DFT results

* orthorhombic MnB4 in No. 58, spins ferromagnetic: PBEsol magnetic moment per atom 0.1 Bohr magnetons per atom
* NaLiTaNbO6 in R3: MACE-MPA-0+D3(BJ) (machine-learned potential) (remark: without LO-TO splitting) maximum zone-center phonon frequency (no LO-TO splitting) 912 cm^-1
* rhombohedral LuInGa2O6 in No. 146: MACE-MPA-0 (machine-learned potential) lowest q = 0 optical phonon frequency ν_opt (minus sign if imaginary) 117.1 cm^-1
* rhombohedral Si2CGe in No. 160: PBEsol lattice constant a 3.349 Å, lattice parameter c 18.24 Å, mass density 3.960 g/cm³, mean NN distance 2.031 Å
* trigonal In2GaAlN4 in No. 156, at 3 GPa: SevenNet-0+D3(BJ) (machine-learned potential) V/N 13 Å^3/atom
* trigonal Zn6S5Se in No. 156, -3% biaxial strain in the (0001) plane, other dimensions held: PBE mh* (harmonic average over directions) 0.417 m_e
* tetragonal ZrTiO4 in No. 119, +4.5% biaxial strain in the (001) plane, other dimensions held: HSE06 computed bandgap energy 3.3 eV [lab value: unstrained ZrTiO4 (alloy, Pbcn): band gap 3.65 eV (diffuse reflectance at room temperature)]
* MgZnO2 in P4/mmm, +1.5% biaxial strain in the (001) plane: LDA strain energy per atom 3.805 meV atom⁻¹, mean in-plane stress σ∥ (positive = tensile) 4.187 GPa